- orthorhombic ZrHfO$_{4}$ (space group No. 65): GW (G0W0 from PBE) calculated energy gap 5.32 eV
- orthorhombic NiAl$_{2}$ (space group No. 71), +1.2% shear strain between [010] and [001]: WC calculated energy gap 0.00 eV
- LaAgSTe (space group P21/c): WC calculated energy gap 0.65 eV
- orthorhombic Tl$_{2}$ClI (space group No. 38), -3% uniaxial strain along [100]: HSE06 hybrid DFT calculated energy gap 2.23 eV
- Ba2ZnMoO6 (space group Fm-3m): GW (G0W0 from PBEsol) calculated energy gap 3.66 eV
- orthorhombic La$_{3}$NbO$_{7}$ (space group No. 63): PBE0@PBE calculated energy gap 5.49 eV; vs experiment: La3NbO7 (phase not stated): band gap 3.9 eV (powder)
- orthorhombic Al$_{3}$P$_{2}$As (space group No. 44): HSE06@PBE calculated energy gap 2.13 eV
- trigonal Mg$_{3}$Hg$_{3}$S$_{5}$Se (space group No. 156): PBEsol+U (remark: doubtful: the gap is so narrow that the bands may be crossed or inverted) calculated energy gap 0.12 eV
- orthorhombic scandium tantalate (space group No. 36): r2SCAN meta-GGA calculated energy gap 3.90 eV
- Sc2Ge2O7 (space group Fd-3m), +1.6% biaxial strain in the (111) plane: DFT (PBEsol) calculated energy gap 3.69 eV
- orthorhombic Al$_{2}$AsSb (space group No. 31): RPBE calculated energy gap 0.94 eV
- orthorhombic Ir$_{5}$Rh (space group No. 25): r2SCAN meta-GGA calculated energy gap 0.00 eV
- W2TiRuO8 (space group Pm), +0.5% biaxial strain in the (001) plane: r2SCAN meta-GGA calculated energy gap 0.00 eV
- orthorhombic Fe$_{2}$PtNi (space group No. 65), -3% biaxial strain in the (010) plane, other dimensions held: DFT (PBEsol) calculated energy gap 0.00 eV
- 2H delafossite copper aluminum oxide: DFT (PBEsol) calculated energy gap 1.95 eV
- PbSnF4 (space group C2221): r2SCAN meta-GGA calculated energy gap 3.55 eV; vs experiment: PbSnF4 (fluorite, Fm-3m): band gap 3.5 eV (quenched to room temperature)
- YSc2N3 (space group P-3m1), +1% biaxial strain in the (0001) plane: LDA (VWN) calculated energy gap 0.00 eV
- tetragonal InAlSb$_{2}$ (space group No. 115), -2.25% biaxial strain in the (001) plane: DFT (PBE) calculated energy gap 0.32 eV
- tetragonal SnPbSeTe (space group No. 123): LAK calculated energy gap 0.00 eV
- tetragonal Al$_{2}$PN (space group No. 115): PBE+D3 calculated energy gap 0.00 eV
- tetragonal SrCaTiSnO$_{6}$ (space group No. 82), -1.5% biaxial strain in the (100) plane: DFT (PBE) calculated energy gap 3.02 eV
- trigonal titanium dioxide (space group No. 154), -1.2% biaxial strain in the (11-20) plane: HSE06 hybrid DFT calculated energy gap 5.18 eV; vs experiment: TiO2 (TiO2(B)): band gap 3.0 eV (n-type)
- ScNbO4 (space group P-4m2): DFT (PBE) calculated energy gap 1.88 eV; vs experiment: ScNbO4 (P2/c): optical gap 4.8 eV (from a fit with excitons, not a Tauc plot, at room temperature, by diffuse reflectance, on a powder)
- cubic Ti$_{3}$NbC$_{4}$ (space group No. 215), +1% uniaxial strain along [110]: DFT (PBE) calculated energy gap 0.00 eV
- matlockite (PbFCl): DFT (PBE) calculated energy gap 3.49 eV; vs experiment: band gap 5.2 eV (single crystal, reflection spectroscopy)
- tetragonal ZnPb$_{3}$O$_{4}$ (space group No. 99), -0.5% uniaxial strain along [100]: r²SCAN+rVV10 calculated energy gap 1.82 eV
- HgZn4Se4Te (space group Imm2), -2.4% biaxial strain in the (001) plane: r2SCAN meta-GGA calculated energy gap 0.74 eV
- tetragonal lead titanate (space group No. 99): GW (G0W0 from LDA) calculated energy gap 3.19 eV
- trigonal NaPSeTe (space group No. 156), at 4.5 GPa: DFT (PBEsol) calculated energy gap 0.00 eV
- double perovskite strontium zinc tungstate (space group No. 14), -1% biaxial strain in the (001) plane: DFT-LDA calculated energy gap 2.86 eV
- monoclinic GeSiO$_{4}$ (space group No. 4), +1.5% biaxial strain in the (001) plane, other dimensions held: DFT (PBE) calculated energy gap 3.94 eV
- tetragonal ZrGeTiSiO$_{8}$ (space group No. 119), at 10 GPa: revTPSS calculated energy gap 1.67 eV